1. tetragonal TiAg (space group P4/mmm): r2SCAN-L volume 17.0 Å³/atom; vs measured: volume = 17.17 Å³/atom (diffraction)
2. monoclinic Sc3CoRh2Pt6 (space group C2/m): PET-OMat-S (machine-learned potential) volume 15.6 Å³/atom
3. orthorhombic Al8P5Bi3 (space group Amm2): PET-OMat-S (machine-learned potential) volume 24.9 Å³/atom
4. Au2AgSb (space group P4/mmm): PET-MAD-S 1.6 (machine-learned potential) volume 19.8 Å³/atom
5. triclinic C16H12N2O8PtS4 (space group P-1), at 6 GPa: HSE06+D3(BJ) (remark: doubtful: the cell isn't fully relaxed) volume 9.2 Å³/atom; vs measured: C16H12N2O8PtS4 (P-1) at ambient pressure: volume = 11.49 Å³/atom (173 K, diffraction)
6. NiCuAl2 (space group P4/mmm), -1% biaxial strain in the (001) plane: PET-OMAD-S (machine-learned potential) volume 12.2 Å³/atom
7. rhombohedral In2S2Se (space group R-3m): r2SCAN+D4 volume 23.5 Å³/atom
8. monoclinic As6S2Te7 (space group C2/m): r2SCAN+D3(BJ) volume 26.6 Å³/atom
9. alpha-trizinc diphosphide (space group P4_2/nmc), at 5 GPa: r²SCAN volume 17.2 Å³/atom; vs measured: Zn3P2 (P42/nmc) at ambient pressure: volume = 18.59 Å³/atom (diffraction)
10. monoclinic PtPd2NiGe4 (space group Pm): GGA-PBEsol volume 15.3 Å³/atom
11. orthorhombic PtNi4 (space group Immm): MACE-MPA-0 (machine-learned potential) volume 12.0 Å³/atom
12. cubic Rn (space group Im-3m), at 1.5 GPa: rVV10 volume 51.7 Å³/atom
13. orthorhombic CoCu4Al7 (space group Cmm2), at 16 GPa: GGA-PBEsol volume 12.4 Å³/atom
14. trigonal Ru5Pt2Si2Ge2 (space group P3m1), at 10 GPa: GGA-PBEsol volume 13.9 Å³/atom
15. triclinic C17H10FN3O2 (space group P-1), at 1.5 GPa: rVV10 volume 8.9 Å³/atom; vs measured: C17H10FN3O2 (P-1) at ambient pressure: volume = 10.26 Å³/atom (293 K, diffraction)
16. tetragonal Co2Ni2GeSi (space group P4mm): HISS (remark: doubtful) volume 12.3 Å³/atom
17. tetragonal LuOBiS2 (space group P4/nmm): r2SCAN+D3(BJ) volume 20.7 Å³/atom
18. tetragonal HfSiS (space group P4/nmm): PET-MAD-S 1.6 (machine-learned potential) volume 16.6 Å³/atom; vs measured: volume = 16.52 Å³/atom (diffraction)
19. tetragonal Co3Pd2Si5 (space group P4/mmm): GGA-PBEsol volume 11.7 Å³/atom
20. trigonal CaSn2S3 (space group P-3m1), at 3 GPa: GGA-PBEsol volume 22.6 Å³/atom
21. CuBiTe3 (space group Cmc21): MACE-MPA-0 (machine-learned potential) volume 32.9 Å³/atom
22. vysotskite (palladium monosulfide), ε_[100] = +2.4%, uniaxial: SevenNet-l3i5 (machine-learned potential) volume 17.9 Å³/atom; vs measured: unstrained PdS (P42/m): volume = 17.07 Å³/atom (diffraction)
23. triclinic Al4Te4BrClI2 (space group P1): vdW-DF2 volume 38.8 Å³/atom
24. trigonal Hf5NbC3 (space group P31m): optB86b-vdW volume 15.8 Å³/atom
25. Sr2CuTeO6 (space group I4/m): MACE-MPA-0 (machine-learned potential) volume 13.1 Å³/atom; vs measured: volume = 12.49 Å³/atom (diffraction)
26. hexagonal Ti6IrGa2 (space group P-62m): HSE volume 16.3 Å³/atom
27. Cd2SnO3 (space group P-3m1): r²SCAN volume 14.2 Å³/atom
28. rhombohedral MgCd3S2Se2 (space group R3m), biaxially strained by +1% in the (0001) plane: PET-MAD-S 1.6 (machine-learned potential) volume 21.2 Å³/atom
29. orthorhombic Pd5Ag2Cu2Sn3 (space group Imm2), ε_[001] = +2.4%, uniaxial: r²SCAN volume 16.4 Å³/atom
30. tetragonal LaNi2S4 (space group I4_1/a), magnetic moments reversed on every other (001) plane: HSE (remark: doubtful) volume 19.7 Å³/atom
31. trigonal Ta2TiSiC4 (space group P3m1), ordering with P3m1 symmetry, 40% of pairs unlike: r²SCAN volume 12.9 Å³/atom
32. Sc4RhCo2Ag (space group R-3m): r²SCAN (remark: doubtful: a missing or small moment may come from starting with too little spin, or none) volume 16.6 Å³/atom